compound	symmetry	case	experiment	theory	remark	volume [Å³ per atom]
GaMgF<sub>5</sub>	C2/c	(100) plane strained biaxially by -2.4%	-	MACE-MPA-0 (machine-learned potential)	-	11.9
Ga<sub>2</sub>TeSe<sub>4</sub>	I4/m	uniaxial strain ∥ [001]: +1%	-	hybrid DFT (HSE06)	-	27.2
Al<sub>3</sub>In<sub>3</sub>Se<sub>2</sub>Te<sub>4</sub>	Cm	(001) plane strained biaxially by +0.5%	-	HSE06+D3	-	32.7
Al<sub>2</sub>B<sub>4</sub>As<sub>3</sub>PSb<sub>2</sub>	Cm	uniaxial strain ∥ [010]: -3%	-	DFT (PBEsol)	-	17.3
TiSn3S6Se2	C2	at 0.5 GPa	-	PET-OMat-S (machine-learned potential)	-	24.0
carbon diselenide	Pbcn	external pressure of 4 GPa	-	r²SCAN+rVV10	-	22.6
NiAs-type BeTe	P63/mmc	-	-	WC	-	18.8
Ga<sub>4</sub>Cu<sub>2</sub>S<sub>6</sub>IBr	P1	external pressure of 4.5 GPa	-	CHGNet 0.3.0 (machine-learned potential)	-	20.6
Ni<sub>4</sub>Pt<sub>3</sub>PdMn<sub>6</sub>	P1	-	-	DFT (r2SCAN)	not the ground state	13.8
InB<sub>3</sub>P<sub>3</sub>As	Cm	(001) plane strained biaxially by +0.5%	-	DFT (PBEsol)	-	15.2
Fe<sub>6</sub>HfGe<sub>6</sub>	P6/mmm	(10-10) plane strained biaxially by -0.8%	unstrained Fe6HfGe6 (P6/mmm): volume = 13.48 Å³/atom (diffraction)	PET-OMat-S (machine-learned potential)	-	13.6
rocksalt zinc telluride	Fm-3m	-	ZnTe (F-43m): volume = 28.22 Å³/atom (diffraction)	vdW-DF3-opt2	-	23.3
IrRuLaAsP	C222	-	-	PET-MAD-S 1.6 (machine-learned potential)	-	18.8
NiFe<sub>3</sub>	P2/m	-	-	DFT (PBEsol)	-	11.1
Pb<sub>2</sub>Sr	P2<sub>1</sub>/m	-	-	DFT (r2SCAN)	-	35.2
Zn<sub>4</sub>AuHf	P6/mmm	uniaxial strain ∥ [0001]: -0.8%	-	OFR2	-	15.4